First-principles data

We ran r2SCAN on InAlO3 (space group R3c, rhombohedral) and found that its theoretical energy band gap is 2.9 eV.
We ran PBE on Zn4S3O (space group P-43m, cubic) and found that its Voigt–Reuss–Hill shear modulus is 34.10 GPa, its Young's modulus (Voigt–Reuss–Hill average) is 89.54 GPa, its alloy formation enthalpy from the F-43m parent compounds ZnO and ZnS is 67.70 meV atom⁻¹, its ν_VRH is 0.313, its speed of sound (longitudinal, polycrystalline) is 5.390 km/s and its aggregate shear-wave velocity V_S is 2.813 km/s.
We ran LDA on C_N in TaMoN (space group P4/nmm, tetragonal) (1 of 8 replaced) and found that its density of states within about 0.4 eV of the Fermi energy is 0.283 states/eV per atom.
When Hf2SnS6 (space group C2/m, monoclinic) is calculated with PBE+D3(BJ), the heat of formation is -1.3 eV atom⁻¹.
When a neutral Zn vacancy (site 2 of 3) in MgZn3O4 (space group Pm) (32-atom cell) is calculated with PBEsol (remark: doubtful: the moment doesn't fit the electron count, so bands are partly filled on this k-mesh), the cell spin magnetic moment is 1.88 Bohr magnetons and the maximum atom-resolved spin moment is 0.227 Bohr magnetons.
When Ga4P3As (space group Cm, monoclinic) is calculated with GFN1-xTB (tight binding), the volume is 23 Å3/atom.
We ran PBE on neutral Cu_i in La3Sc2InN6 (space group P3m1, trigonal) (periodic cell with 36 atoms) and found that its max. displacement of host atoms is 0.724 Å.
When a β-lithium gallate(100) slab (thickness t = 10.8 Å) is calculated with PBEsol, the surface energy is 1.4 J/m^2.
We ran LDA on manganese phosphide (space group Pnma, orthorhombic) and found that its density of states within about 0.2 eV of the Fermi energy is 0.546 states/eV per atom, its near-E_F spin polarization is -37.83 % and its maximum atom-resolved spin moment is 1.470 Bohr magnetons. In the lab, it shows an ordered moment of 1.29 μB (for Mn, roughly, in the ferromagnetic phase).
When a 2D slab of Bi2Te2Se is calculated with GLLB-SC, the theoretical energy band gap is 1.9 eV.
When HfZrTiN3 (space group Imm2, orthorhombic) is calculated with PET-OMat-S (machine-learned potential), the Voigt–Reuss–Hill shear modulus is 133.6 GPa and the Young's modulus (Voigt–Reuss–Hill average) is 339.9 GPa.
When a wurtzite aluminum phosphide(10-10) slab (space group P63mc, hexagonal) (thickness t = 10.1 Å) is calculated with PBEsol, the surface energy is 0.9 J/m^2.
When a neutral Ga vacancy in wurtzite GaN (space group P63mc) (36-atom cell) is calculated with HSE06@PBE (remark: doubtful), the cell spin magnetic moment is 3 Bohr magnetons.
We ran r2SCAN on a PtPdNi2(110) slab (space group Pmmm, orthorhombic) (thickness t = 8.7 Å) and found that its theoretical energy band gap is 0.0 eV.
When a Ti2CO(11-20) slab (space group R-3m, rhombohedral) (thickness t = 9.0 Å) is calculated with RPBE (remark: doubtful: it includes the strain energy of another functional's geometry), the surface energy is 2.5 J/m^2.
We ran optB88-vdW on neutral V_Zr in TiZr2N3 (space group P-3m1, trigonal) (24-atom cell, μ_i = μ_i(pure element)) (remark: doubtful: it includes the strain energy of another functional's geometry) and found that its ΔE_f is 3.1 eV.